DFT results

Q: What does DFT-HSE06 give for rhombohedral ZrScP2 in R-3m, rhombohedral (remark: without LO-TO splitting)?
A: The highest optical phonon frequency at Γ is 362 cm^-1.

Q: What does MACE-MPA-0 (machine-learned potential) give for tetragonal HgZnNi2Pt8 in I4/mmm, tetragonal (remark: without LO-TO splitting)?
A: The highest optical phonon frequency at Γ is 220 cm^-1.

Q: What does vdW-DF-C09 give for Sr2Cu in Pnnm (on the lattice of Sr2Au) (remark: without LO-TO splitting)?
A: The highest optical phonon frequency at Γ is 147 cm^-1.

Q: What does DFT-PBEsol give for Ba3SrMg2S6 in Cm (remark: without LO-TO splitting)?
A: The highest optical phonon frequency at Γ is 306 cm^-1.

Task: estimate the DFT (LDA) result for monoclinic H4SnP2F2 in C2/m, monoclinic (remark: without LO-TO splitting).
Answer: highest optical phonon frequency at Γ 2359 cm^-1

Q: What does PET-OMAD-S (machine-learned potential) give for orthorhombic TiLuGe4 in Amm2, orthorhombic (remark: without LO-TO splitting)?
A: The highest optical phonon frequency at Γ is 249 cm^-1.

Q: What does DFT-PBEsol give for VNbC2 in P-6m2 (remark: without LO-TO splitting)?
A: The highest optical phonon frequency at Γ is 773 cm^-1.

Q: What does SevenNet-l3i5 (machine-learned potential) give for tetragonal Cu3AgRh2 in P4/mmm, tetragonal (remark: doubtful: it relaxed to a cell whose proportions differ from the given one's by over 8%; without LO-TO splitting)?
A: The highest optical phonon frequency at Γ is 239 cm^-1.

Task: estimate the PET-MAD-S 1.6 (machine-learned potential) result for A15 vanadium-gallium (ε_biax = -1.5% in the (001) plane) (remark: without LO-TO splitting).
Answer: highest optical phonon frequency at Γ 262 cm^-1

Measurements on unstrained BiVO4 (I41/amd) find a highest zone-centre phonon of 858 cm⁻¹ (Raman).
Q: What does DFT-PBEsol give for tetragonal zircon bismuth vanadium tetraoxide in I41/amd, tetragonal ((001)-plane biaxial strain: +1.6%, cell clamped out of plane) (remark: without LO-TO splitting)?
A: The highest optical phonon frequency at Γ is 842 cm^-1.

Q: What does HSE06+D3(BJ) give for monoclinic C2CuN2S2 in P21/c, monoclinic (remark: without LO-TO splitting)?
A: The highest optical phonon frequency at Γ is 2242 cm^-1.

Q: What does DFT-PBEsol give for CdZnSe2 in Pmc21 (remark: without LO-TO splitting)?
A: The highest optical phonon frequency at Γ is 217 cm^-1.

Task: estimate the PET-OMAD-S (machine-learned potential) result for orthorhombic ZnHg4Se2Te3 in Imm2, orthorhombic (+3% [001]/[010] shear strain) (remark: without LO-TO splitting).
Answer: highest optical phonon frequency at Γ 183 cm^-1

Q: What does DFT-r2SCAN give for tetragonal Ga2CdNb in P4/mmm, tetragonal (remark: without LO-TO splitting)?
A: The highest optical phonon frequency at Γ is 211 cm^-1.

Q: What does optPBE-vdW give for Ta2O5 in Cmmm (at 6 GPa) (remark: without LO-TO splitting)?
A: The highest optical phonon frequency at Γ is 878 cm^-1.

Q: What does HISS give for orthorhombic CoIrMoW in Pmmm, orthorhombic (remark: without LO-TO splitting)?
A: The highest optical phonon frequency at Γ is 250 cm^-1.

Q: What does DFT-r2SCAN give for tetragonal ZrMgBaSe4 in P4/nbm, tetragonal (ε_biax = +1.6% in the (001) plane) (remark: without LO-TO splitting)?
A: The highest optical phonon frequency at Γ is 338 cm^-1.

Task: estimate the DFT-HSE06 result for tetragonal Cu2YLaO2Te2 in P4mm, tetragonal (remark: without LO-TO splitting).
Answer: highest optical phonon frequency at Γ 445 cm^-1

Task: estimate the PET-OMat-S+D3(BJ) (machine-learned potential) result for rhombohedral AgCaSeI in R-3m, rhombohedral (remark: without LO-TO splitting).
Answer: highest optical phonon frequency at Γ 234 cm^-1

Task: estimate the PET-OMat-S (machine-learned potential) result for trigonal Al6P2AsSb3 in P3m1, trigonal (remark: without LO-TO splitting).
Answer: highest optical phonon frequency at Γ 418 cm^-1

Task: estimate the r²SCAN+D3(BJ) result for orthorhombic monochlorogermane in Cmc21, orthorhombic (remark: without LO-TO splitting).
Answer: highest optical phonon frequency at Γ 2228 cm^-1

Q: What does DFT-r2SCAN give for rhombohedral Sn4SSe3 in R-3m, rhombohedral (remark: without LO-TO splitting)?
A: The highest optical phonon frequency at Γ is 202 cm^-1.

Q: What does MACE-MPA-0 (machine-learned potential) give for tetragonal GaLaLi2O4 in I-42m, tetragonal (cell parameters taken from Li2LaAlO4) (remark: without LO-TO splitting)?
A: The highest optical phonon frequency at Γ is 605 cm^-1.

Task: estimate the DFT-r2SCAN result for triclinic K2SeSO5 in P1, triclinic (remark: without LO-TO splitting).
Answer: highest optical phonon frequency at Γ 1115 cm^-1